DFT results

compound, space group, system, method, remark, highest zone-center phonon frequency [cm-1], experiment
zinc blende Si0.5Ge0.5, -, pressure: 6 GPa, DFT-LDA, without LO-TO splitting, 438, "Si0.5Ge0.5 (diamond-type random alloy, Fd-3m): highest zone-centre phonon = 490 cm⁻¹ (film, 300 K, Raman scattering)"
MgZn2O3, P3m1, biaxially strained by -2% in the (0001) plane, GGA-PBEsol, without LO-TO splitting, 643, -
TaTe2, R-3m, -, PBE+D3(BJ), without LO-TO splitting, 221, -
AgCd, Pm-3m, -, PBE+D3(BJ), without LO-TO splitting, 141, -
LiCu4PSb2, P4/mmm, -, PET-MAD-S 1.6 (machine-learned potential), without LO-TO splitting, 435, -
hcp Cu, -, "(0001) biaxial strain, ε_∥ = +1.6%, ε_⊥ = 0", GFN1-xTB (tight binding), without LO-TO splitting, 139, -
InVO4, I41/amd, -, GGA-PBE, without LO-TO splitting, 879, InVO4 (Cmcm): highest zone-centre phonon = 918 cm⁻¹ (Raman)
ZrSn3S8, R-3m, -, GGA-PBEsol, without LO-TO splitting, 326, -
cubic SrTiO3, Pm-3m, +1.5% biaxial strain in the (001) plane, PET-OMat-S (machine-learned potential), without LO-TO splitting, 508, "unstrained SrTiO3 (cubic perovskite, Pm-3m): highest zone-centre phonon = 546.1 cm⁻¹ (single crystal, 300 K, FTIR reflectivity)"
In6P5N, P31m, -, MACE-MPA-0 (machine-learned potential), without LO-TO splitting, 437, -
As2S3, C2/m, lattice parameters set to As2Se3 values, PBE+D3(BJ), without LO-TO splitting, 343, -
rock-salt HfC, Fm-3m, -, MACE-MPA-0 (machine-learned potential), without LO-TO splitting, 387, -